DFT results

r2SCAN+rVV10 run on AgBiSiTe4 in I-4 finished: formation energy from the elements = -0.01 eV atom⁻¹
r2SCAN+rVV10 run on NiKTe in P4/nmm finished: V/N = 25.1 Å^3/atom
DFT (PBE) run on Be2H2PO3(H2PO2)2(OH) in P1 finished: V/N = 16.4 Å^3/atom
r2SCAN meta-GGA run on K2NaAuH5 in I4/mcm finished: V/N = 17.1 Å^3/atom
r2SCAN+rVV10 run on AgCrS2 in R3m finished: formation energy from the elements = -0.73 eV atom⁻¹
r2SCAN+D4 run on La2CCl2 in P-3m1, (0001) surface finished: surface energy = 0.08 J m⁻²
r2SCAN+rVV10 run on PbTl4Se4 in P21/c finished: theoretical density = 8.09 g/cm3, cohesive energy (E_coh) = 2.98 eV atom⁻¹
r2SCAN+U+rVV10 run on PdMnKBr5 in P21/m finished: computed band gap Eg = 1.10 eV
r2SCAN+rVV10 run on SnEu3I8 in R-3m finished: theoretical density = 5.14 g/cm3, energy relative to competing phases = 10 meV per atom, cohesive energy (E_coh) = 3.37 eV atom⁻¹
r2SCAN meta-GGA run on Ni2La10Sb5 in Amm2, without spin polarization finished: formation energy from the elements = -0.91 eV atom⁻¹
DFT (PBE) run on tetragonal zirconium oxysulfide in P4/nmm finished: V/N = 13.9 Å^3/atom [expt.: ZrOS (P213): volume = 15.40 Å³/atom (diffraction)]
r2SCAN+D4 run on AgScSe2 in R3m finished: magnetization M = 0.00 μB/atom
HSEsol run on cesium hexachloropalladate(IV) in Fm-3m finished: computed band gap Eg = 2.71 eV
r2SCAN meta-GGA run on TiVH4 in R-3m finished: theoretical density = 4.18 g/cm3, energy relative to competing phases = 19 meV per atom, cohesive energy (E_coh) = 3.51 eV atom⁻¹, electronic density of states at the Fermi level N(EF) = 0.40 per eV per atom
r2SCAN meta-GGA run on NaGdPd2F8 in I422 (remark: the magnetic order is undecided) finished: magnetization M = 0.58 μB/atom
r2SCAN meta-GGA run on Cr5CsTe3Se5 in Cm finished: magnetization M = 1.07 μB/atom
r2SCAN+rVV10 run on MgMnSn in P4/nmm finished: V/N = 20.7 Å^3/atom
r2SCAN+rVV10 with independent particles and HSE06's gap, at 589 nm run on MgBi2Se4 in R-3m, gap: HSE06, wavelength: 589, thickness: 500 finished: real refractive index (589 nm) = 4.36, refractive-index anisotropy at 589 nm = 0.245
r2SCAN meta-GGA run on Ti3Ni in Pm-3n, no spin finished: theoretical density = 5.65 g/cm3, cohesive energy (E_coh) = 4.85 eV atom⁻¹, electronic density of states at the Fermi level N(EF) = 1.36 per eV per atom
r2SCAN meta-GGA run on Ni3As5Te in Pmn21 finished: formation energy from the elements = -0.24 eV atom⁻¹
r2SCAN linear response, mean field run on Sr2CrOsO6 in Pmma finished: Néel temperature in the mean-field approximation (linear response) = 737 K
r2SCAN+rVV10 run on ordered TlI0.5Br0.5 in P4/mmm finished: magnetization M = 0.00 μB/atom
r2SCAN+rVV10 run on RhAgP2Se6 in P-31c finished: theoretical density = 5.37 g/cm3, energy relative to competing phases = 34 meV per atom, cohesive energy (E_coh) = 3.49 eV atom⁻¹
r2SCAN meta-GGA run on Ni4MgCa in F-43m finished: formation energy from the elements = -0.14 eV atom⁻¹